Computed values

Formula  Symmetry  Case  Functional  Remark  Result  expt.
CdTiPAs  R3m  +2% equibiaxial strain in (0001)  r2SCAN  -  calculated band gap 0.68 eV  -
Ga₂AlP₂Sb  P3m1  -  PET-OMAD-S (machine-learned potential)  -  volume 22.7 Å³ per atom  -
Ca3NAs  Pm-3m  -  r2SCAN  without LO-TO splitting  highest zone-center phonon 375 cm⁻¹  -
CeRuPO  P4/nmm  -  LDA  -  largest spin moment on one atom 0.422 μB  -
BaSnS₂  R-3m  -  PBE  -  elastic Debye temperature 254.4 K  BaSnS2 (monoclinic, P21/c): Debye temperature = 198 K (powder, calorimetric, heat capacity)
MgGeO2  P4/nmm  -  LDA  -  electron effective mass 0.47 electron masses  -
tantalum diselenide  R-3m  -  PBE+D3(BJ)  -  lattice constant a 3.432 Å; lattice constant c 18.96 Å; density 8.732 g/cm³; mean distance to the nearest neighbour 2.596 Å  a = 3.428, c = 19.1 Å (3R, phase reported at Ta excess x 0.03-0.25), density = 8.593 g/cm³ (CdCl2 type, powder, X-ray density)
SbVS₄  P-6m2  -  rVV10  -  density 3.990 g/cm³; mean distance to the nearest neighbour 2.555 Å; lattice constant a 3.433 Å; lattice constant c 12.27 Å; mean distance from the V site to its 6 nearest neighbours 2.452 Å  -
lithium tetrachlorogallate  -  two-dimensional crystal  HSE06  -  calculated band gap 4.78 eV  -
SnSi₅C₆  Pm  -1.5% equibiaxial strain in (001)  PBEsol  -  calculated band gap 0.68 eV  -
GeSi₅N₈  Pm  -3% equibiaxial strain in (001)  PBEsol  -  lattice constant a 7.448 Å; lattice constant b 2.851 Å; lattice constant c 7.780 Å; density 3.722 g/cm³; mean distance to the nearest neighbour 1.722 Å; shortest distance from N to its first shell of neighbours 1.705 Å  -
Heusler Co2MnGa  Fm-3m  at 12 GPa  TPSS  -  volume 10.8 Å³ per atom  -
Mo₄SSe₇  Pm  -  rev-vdW-DF2  -  calculated smallest direct gap 1.105 eV  -
SnGeN₂  R3m  -  PBEsol  -  calculated smallest direct gap 1.443 eV  -
HfW₄NbC₆  P3m1  -  PET-MAD-S 1.6 (machine-learned potential)  -  shear modulus (Hill average) 136.6 GPa; Young's modulus (Hill average) 354.2 GPa; elastic constant C11 463.9 GPa; elastic constant C12 197.3 GPa; elastic constant C13 211.6 GPa; elastic constant C33 435.0 GPa  -
gamma-silicon nitride  -  (001) in-plane biaxial strain of +1%, no out-of-plane cell relaxation  PBEsol  -  mean distance to the nearest neighbour 1.816 Å; shortest distance from Si to its first shell of neighbours 1.789 Å; longest distance from Si to its first shell of neighbours 1.895 Å  -
niobium pentoxide  Pmm2  -  PBEsol  -  electron effective mass 0.56 electron masses  Nb2O5 (phase not stated): electron mass = 3 m_e (density-of-states)
silicon carbide  C2/c  -  PET-OMAD-S (machine-learned potential)  -  volume 10.2 Å³ per atom  SiC (R3m): volume = 10.35 Å³/atom (diffraction)
HfZr₃O₈  Pmm2  +1% equibiaxial strain in (001)  vdW-DF-cx  -  electron effective mass 0.79 electron masses  -
In₂AlAs₂Sb  Imm2  under uniaxial strain of -1% in the [001] direction  CHGNet 0.3.0 (machine-learned potential)  -  lowest optical phonon at the zone centre (negative if imaginary) 23.87 cm⁻¹  -
hexagonal FeGe  P6/mmm  +3.6% shear strain between [0001] and [1-100]  PBE  -  magnetic moment 0.69 μB per atom  unstrained FeGe (cubic B20, P213): saturation moment per atom = 0.5 μB
Hg₂AuBi  F-43m  -  PBE  -  density of states within about 0.2 eV of the Fermi level 0.547 states/eV per atom; mean Fermi velocity 7.704 10⁵ m/s  -
MgZnSe₂  Imma  -  PBEsol  -  formation energy -0.82 eV per atom  -
rhodochrosite (MnCO3)  R-3c  -0.5% biaxial strain in the (10-10) plane  LDA+U  -  magnetic moment 0.00 μB per atom  -